DFT results

Ca5Si2O8(SO4) (space group Pnma) by an estimate of Ce³⁺'s light (r2SCAN+U ΔSCF and a learned potential's force constants) -> estimated Ce³⁺ Stokes shift 0.32 eV, estimated FWHM of each of the two Ce³⁺ emission bands at room temperature 229 meV
GdTlK₂I₆ (space group C2) by an estimate of Ce³⁺'s light (r2SCAN+U ΔSCF and a learned potential's force constants) -> estimated Ce³⁺ Stokes shift 0.08 eV, estimated FWHM of each of the two Ce³⁺ emission bands at room temperature 107 meV
tristrontium aluminate (space group I4/mmm) by an estimate of Ce³⁺'s light (r2SCAN+U ΔSCF and a learned potential's force constants) -> estimated Ce³⁺ Stokes shift 0.23 eV, estimated FWHM of each of the two Ce³⁺ emission bands at room temperature 213 meV
Al₂CaSe₂S₂ (space group Fddd) by an estimate of Ce³⁺'s light (r2SCAN+U ΔSCF and a learned potential's force constants) -> estimated Ce³⁺ Stokes shift 0.08 eV, estimated FWHM of each of the two Ce³⁺ emission bands at room temperature 111 meV
Sr₂BN₂I (space group P2₁/m) by an estimate of Ce³⁺'s light (PBEsol ΔSCF and a learned potential's force constants) -> estimated Ce³⁺ Stokes shift 0.31 eV, estimated FWHM of each of the two Ce³⁺ emission bands at room temperature 233 meV
SrAs₂O₆ (space group P3̄1m) by an estimate of Ce³⁺'s light (r2SCAN+U ΔSCF and a learned potential's force constants) -> estimated Ce³⁺ Stokes shift 0.22 eV, estimated FWHM of each of the two Ce³⁺ emission bands at room temperature 204 meV
Gd₂B₄O₉ (space group P1̄) by an estimate of Ce³⁺'s light (r2SCAN+U ΔSCF and a learned potential's force constants) -> estimated Ce³⁺ Stokes shift 0.39 eV, estimated FWHM of each of the two Ce³⁺ emission bands at room temperature 256 meV
SrMg2Ga2N4 (space group Cm) by an estimate of Ce³⁺'s light (r2SCAN+U ΔSCF and a learned potential's force constants) -> estimated Ce³⁺ Stokes shift 0.11 eV, estimated FWHM of each of the two Ce³⁺ emission bands at room temperature 135 meV
Y₂O₄ (space group C2/m) by an estimate of Ce³⁺'s light (PBEsol ΔSCF and a learned potential's force constants) -> estimated Ce³⁺ Stokes shift 0.37 eV, estimated FWHM of each of the two Ce³⁺ emission bands at room temperature 284 meV
Sr-gehlenite (Al₂Sr₂SiO₇) (space group Cmm2) by an estimate of Ce³⁺'s light (r2SCAN+U ΔSCF and a learned potential's force constants) -> estimated Ce³⁺ Stokes shift 0.16 eV, estimated FWHM of each of the two Ce³⁺ emission bands at room temperature 167 meV
BaMgO2 (space group P3121) by an estimate of Ce³⁺'s light (r2SCAN+U ΔSCF and a learned potential's force constants) -> estimated Ce³⁺ Stokes shift 0.38 eV, estimated FWHM of each of the two Ce³⁺ emission bands at room temperature 250 meV
Sr3(BO3)2 (space group R-3c) by an estimate of Ce³⁺'s light (r2SCAN+U ΔSCF and a learned potential's force constants) -> estimated Ce³⁺ Stokes shift 0.34 eV, estimated FWHM of each of the two Ce³⁺ emission bands at room temperature 231 meV
YNaI₄ (space group P2/c) by an estimate of Ce³⁺'s light (r2SCAN+U ΔSCF and a learned potential's force constants) -> estimated Ce³⁺ Stokes shift 0.12 eV, estimated FWHM of each of the two Ce³⁺ emission bands at room temperature 132 meV
LaNaP₂S₆ (space group P3̄1c) by an estimate of Ce³⁺'s light (PBEsol ΔSCF and a learned potential's force constants) -> estimated Ce³⁺ Stokes shift 0.44 eV, estimated FWHM of each of the two Ce³⁺ emission bands at room temperature 262 meV
GdLi₃I₃Br₃ (space group Cm) by an estimate of Ce³⁺'s light (r2SCAN+U ΔSCF and a learned potential's force constants) -> estimated Ce³⁺ Stokes shift 0.11 eV, estimated FWHM of each of the two Ce³⁺ emission bands at room temperature 126 meV
Gd3(BO3)2(OH)3 (space group Cc) by an estimate of Ce³⁺'s light (r2SCAN+U ΔSCF and a learned potential's force constants) -> estimated Ce³⁺ Stokes shift 0.77 eV, estimated FWHM of each of the two Ce³⁺ emission bands at room temperature 359 meV
LuSeO₃Cl (space group Pnma) by an estimate of Ce³⁺'s light (r2SCAN+U ΔSCF and a learned potential's force constants) -> estimated Ce³⁺ Stokes shift 0.22 eV, estimated FWHM of each of the two Ce³⁺ emission bands at room temperature 202 meV